Computed values

[r²SCAN] K3B2Nb3O12 [P31m, #157]: unit cell dimension a = 8.807 angstrom, unit-cell parameter c = 3.947 angstrom; vs measured: a = 8.753, c = 3.966 Å (diffraction)
[GGA-PBEsol] Ga3Al2AsSb4 [Imm2] (remark: without LO-TO splitting): highest phonon wavenumber at q = 0 (without LO–TO splitting) = 338 1/cm
[r²SCAN] Zr2As3Se [P4mm, #99]: DOS within ~0.4 eV of E_F = 0.209 states/eV per atom
[GFN1-xTB (tight binding)] Si9C8As [Cm, #8], middle impurity pair: defect pairing energy (negative when pairing is favourable) = -0.853 eV
[GGA-PBE] Ba4SnPb3S8 [P1]: alloy formation enthalpy from the P21/c parent compounds BaSnS2 and BaPbS2 = 2.404 meV/atom
[GGA-PBE] TiAg4S4(100) surface [I-42m, #121], film 11.8 angstroms in thickness (remark: doubtful: it includes the strain energy of another functional's geometry): E_surf = 0.42 J/m^2
[r2SCAN+D3(BJ)] ZnO [P42/mnm], (100) surface, 5.5 Å film: E_surf = 0.87 J/m^2
[LDA] tolbachite (CuCl2) [C2/m]: magnetic moment = 0.03 μB/atom
[GGA-PBEsol] Ga2InAsSb2(11-20) surface [P3m1, #156], film 6.5 angstroms in thickness: avg. NN distance r_NN = 2.579 angstrom, slab thickness between the outermost nuclei = 4.870 angstrom, min. internuclear distance = 2.432 angstrom
[SevenNet-l3i5 (machine-learned potential)] hexagonal GeSb2Te4 [R-3m, #166], neutral Ge-site vacancy (VGe), vs. pure elements, 28 atoms/cell: energy of formation = 1.10 eV
[GGA-PBE] W3MoSi8 [P2/m], Ge substituting for Si (site 4 of 4), 1 in 16: unit cell dimension a = 4.559 angstrom, lattice parameter b = 4.572 angstrom, unit-cell parameter c = 7.910 angstrom, mean dopant-site bond length (CN = 10) = 2.662 angstrom, volume change per atom = 0.788 %
[GGA-PBE] InKBr2 [P-3m1, #164], neutral antisite In on the K sublattice (InK), 36-atom supercell: average nearest-neighbor outward relaxation at the defect site = -0.001 angstrom, maximum atomic displacement in the host lattice = 0.027 angstrom
[GGA-PBEsol] Al2CuAg(11-20) surface [P-6m2, #187], film 8.5 angstroms in thickness: E_surf = 1.13 J/m^2
[r²SCAN] InP3 [R-3m]: DOS within ~0.4 eV of E_F = 0.104 states/eV per atom
[GGA-PBEsol] SrBa3Si8 [C2/m, #12], Ge-for-Si substitution (GeSi) (site 3 of 4), on 1 of 24 sublattice sites: unit cell dimension a = 12.53 angstrom, lattice parameter b = 4.029 angstrom, unit-cell parameter c = 12.49 angstrom, mean dopant-site bond length (CN = 3) = 2.478 angstrom, volume change per atom = 0.467 %
[GGA-PBEsol] TaNb3C4 [Pm-3m], neutral Nb-on-Ta antisite, 32-atom cell (remark: doubtful: the k-mesh, or the interpolation on it, may be too coarse): DOS within ~0.4 eV of E_F = 0.352 states/eV per atom